First-principles data

When C₆Mo₂Si₃Ti (space group No. 156) is calculated with PET-OMat-S (machine-learned potential), the mean atomic volume is 11.8 Å³/atom.
When AgCuFe₂O₄ (space group No. 187) is calculated with r²SCAN, the mean atomic volume is 11.9 Å³/atom.
When Mg₄SSe₃ (space group No. 215) is calculated with SevenNet-0 (machine-learned potential), the mean atomic volume is 26.0 Å³/atom.
We ran MACE-MPA-0+D3(BJ) (machine-learned potential) on HfO₈Sn₃ (space group No. 65) ((100) in-plane biaxial strain of -0.75%) and found that its mean atomic volume is 12.3 Å³/atom.
We ran SG4 on CoNi₂PtSi₄ (space group No. 38) (ordered Amm2 structure with 50% unlike-atom pairs) and found that its mean atomic volume is 11.9 Å³/atom.
When tetragonal CHN is calculated with r2SCAN+D3(BJ) (remark: doubtful: two programs disagree under rVV10), the mean atomic volume is 12.8 Å³/atom.
We ran r2SCAN+D3(BJ) on Se₆TaTi₂ (space group No. 12) ((001) in-plane biaxial strain of -1.2%) and found that its mean atomic volume is 22.2 Å³/atom.
When Ag2CoNiAl4 (space group P4mm) is calculated with r²SCAN, the mean atomic volume is 13.9 Å³/atom.
When Cd₂HfN₄Zr (space group No. 10) is calculated with LDA+U, the mean atomic volume is 12.3 Å³/atom.
We ran r²SCAN on Ca₂InIr₄Si₃ (space group No. 115) and found that its mean atomic volume is 17.7 Å³/atom.
When Lu₂S₂Te (space group No. 71) is calculated with PET-OMat-S (machine-learned potential), the mean atomic volume is 28.4 Å³/atom.
We ran MACE-MPA-0 (machine-learned potential) on Al₃Cr (space group No. 139) (uniaxial strain ∥ [001]: +2%) (remark: not the ground state) and found that its mean atomic volume is 14.6 Å³/atom.
We ran r2SCAN+rVV10 on AlCl₆Co (space group No. 15) and found that its mean atomic volume is 20.9 Å³/atom.
When Sc2Ru3Co (space group R-3m) (+2% uniaxial strain along [0001]) is calculated with PBEsol, the mean atomic volume is 15.3 Å³/atom.
When CoPSe (space group No. 14) is calculated with HSE06, the mean atomic volume is 14.7 Å³/atom.
We ran TM on Ni₂Si₂Zr (space group No. 139) and found that its mean atomic volume is 13.4 Å³/atom. Experiment gives it a volume of 13.61 Å³/atom (diffraction).
When Mo4NbN4 (space group I4/m) is calculated with PET-OMat-S (machine-learned potential), the mean atomic volume is 10.9 Å³/atom.
We ran PBEsol on C₂Mg (space group No. 136) and found that its mean atomic volume is 12.6 Å³/atom.
When AgAuCl₅Cs₂F (space group No. 42) is calculated with PBEsol+D3, the mean atomic volume is 26.7 Å³/atom.
We ran r²SCAN on Ag₅Au₅Pt₂ (space group No. 47) (uniaxial strain ∥ [010]: -2%) and found that its mean atomic volume is 16.9 Å³/atom.
When Os₂SnZr (space group No. 225) is calculated with MS-B86bl, the mean atomic volume is 16.8 Å³/atom.
When TiClI3 (space group P63mc) is calculated with LDA, the mean atomic volume is 36.2 Å³/atom.
We ran r²SCAN on BaCaFeO₆Sr (space group No. 119) and found that its mean atomic volume is 13.5 Å³/atom.
When MoN₄Ru₂Ti (space group No. 164) (under an applied pressure of 6 GPa) is calculated with PBEsol, the mean atomic volume is 9.5 Å³/atom.
We ran PBEsol on thortveitite-type Lu₂O₇Si₂ (under an applied pressure of 1.5 GPa) and found that its mean atomic volume is 12.4 Å³/atom. Measurements on Lu2O7Si2 (C2/m) at ambient pressure find a volume of 12.51 Å³/atom (293 K, diffraction).
When Ti6O (space group P-31c) (-2% biaxial strain in the (0001) plane) is calculated with PBEsol, the mean atomic volume is 14.4 Å³/atom. In the lab, unstrained Ti6O (P-31c) shows a volume of 15.49 Å³/atom (diffraction).
We ran PBEsol on In₃P₂Sb (space group No. 157) and found that its mean atomic volume is 28.2 Å³/atom.
When Cl₆CsKNaY (space group No. 216) is calculated with LDA, the mean atomic volume is 27.7 Å³/atom.
When Sr4Rh3P (space group Pmm2) is calculated with HSE06, the mean atomic volume is 27.1 Å³/atom.
We ran r²SCAN on Ba₃Ga₂O₆ (space group No. 139) and found that its mean atomic volume is 15.5 Å³/atom.
We ran MACE-MPA-0 (machine-learned potential) on HfRhPb (space group Pnma) (+1.5% uniaxial strain along [100]) and found that its mean atomic volume is 20.9 Å³/atom.
When Ir₇Sn (space group No. 225) (uniaxial strain ∥ [110]: +0.8%) is calculated with PET-MAD-S 1.6 (machine-learned potential), the mean atomic volume is 14.8 Å³/atom.